GeS2-II by r²SCAN -> high-frequency dielectric constant ε∞ (r2SCAN) 5.53
trigonal ThMg2SiN4 (space group P3121) by r²SCAN -> high-frequency dielectric constant ε∞ (r2SCAN) 5.73
tetragonal GaCsTe2 (space group I4/mcm) by r²SCAN -> high-frequency dielectric constant ε∞ (r2SCAN) 6.05
diopside (CaMgSi2O6) (space group C2/c) by r²SCAN -> high-frequency dielectric constant ε∞ (r2SCAN) 2.85
tetragonal SrBaB4C4 (space group I422) by r²SCAN -> high-frequency dielectric constant ε∞ (r2SCAN) 12.26
chalcopyrite MgSiAs2 (space group I-42d) by r²SCAN -> high-frequency dielectric constant ε∞ (r2SCAN) 8.66
orthorhombic BeCs2GeTe4 (space group Fddd) by r²SCAN -> high-frequency dielectric constant ε∞ (r2SCAN) 4.93
monoclinic Hf3Sr2O8 (space group C2/m) by r²SCAN -> high-frequency dielectric constant ε∞ (r2SCAN) 3.53
rhombohedral NbTa3Li4O12 (space group R3) by r²SCAN -> high-frequency dielectric constant ε∞ (r2SCAN) 4.72
trigonal Cd2YNaTe4 (space group P-3m1) by r²SCAN -> high-frequency dielectric constant ε∞ (r2SCAN) 6.94
chalcopyrite ZnGeP2 (space group I-42d) by r²SCAN -> high-frequency dielectric constant ε∞ (r2SCAN) 10.57 [experiment: electronic permittivity 10.07 (chalcopyrite)]
MoNS (space group R-3m) by r²SCAN -> high-frequency dielectric constant ε∞ (r2SCAN) 12.95
tetragonal MgSr2H4F2 (space group I4/mmm) by r²SCAN -> high-frequency dielectric constant ε∞ (r2SCAN) 3.14
monoclinic TaOBr3 (space group C2/m) by r²SCAN -> high-frequency dielectric constant ε∞ (r2SCAN) 4.11
monoclinic TiZr7Zn8N16 (space group Pm) by r²SCAN -> high-frequency dielectric constant ε∞ (r2SCAN) 6.75
monoclinic Ta2SrSi4O14 (space group Cm) by r²SCAN -> high-frequency dielectric constant ε∞ (r2SCAN) 3.06
LaAgTi2O6 (space group R32) by r²SCAN -> high-frequency dielectric constant ε∞ (r2SCAN) 6.64
hexagonal TiMgRb3Br9 (space group P63) by r²SCAN -> high-frequency dielectric constant ε∞ (r2SCAN) 3.41
RbTaO3 (space group R3m) by r²SCAN -> high-frequency dielectric constant ε∞ (r2SCAN) 4.79
tetragonal ZnGeTeO6 (space group P42nm) by r²SCAN -> high-frequency dielectric constant ε∞ (r2SCAN) 4.29
orthorhombic Y2W3O12 (space group Pbcn) by r²SCAN -> high-frequency dielectric constant ε∞ (r2SCAN) 2.65
monoclinic CsGeTe2 (space group P21/c) by r²SCAN -> high-frequency dielectric constant ε∞ (r2SCAN) 6.51
monoclinic Ga2TlI3 (space group P21/m) by r²SCAN -> high-frequency dielectric constant ε∞ (r2SCAN) 7.73
rhombohedral Ga3Si2As3 (space group R3m) by r²SCAN -> high-frequency dielectric constant ε∞ (r2SCAN) 12.38
trigonal PbSi2O6 (space group P-31m) by r²SCAN -> high-frequency dielectric constant ε∞ (r2SCAN) 4.68
BaPbAl4O8 (space group Pm) by r²SCAN -> high-frequency dielectric constant ε∞ (r2SCAN) 3.20
orthorhombic BeSiO3 (space group Ibam) by r²SCAN -> high-frequency dielectric constant ε∞ (r2SCAN) 2.53
trigonal SiC (space group P-3m1) by r²SCAN -> high-frequency dielectric constant ε∞ (r2SCAN) 7.10 [experiment: SiC (α): electronic permittivity 6.7 (from n squared)]
monoclinic InZnCdSbTe2 (space group Cm) by r²SCAN -> high-frequency dielectric constant ε∞ (r2SCAN) 9.66
monoclinic Mo3TiRb2O12 (space group C2) by r²SCAN -> high-frequency dielectric constant ε∞ (r2SCAN) 3.08
cuprite Cu2O by r²SCAN -> high-frequency dielectric constant ε∞ (r2SCAN) 8.23 [experiment: electronic permittivity 6.46]
monoclinic ordered Cs2Te1.5S1.5 (space group P21) by r²SCAN -> high-frequency dielectric constant ε∞ (r2SCAN) 5.26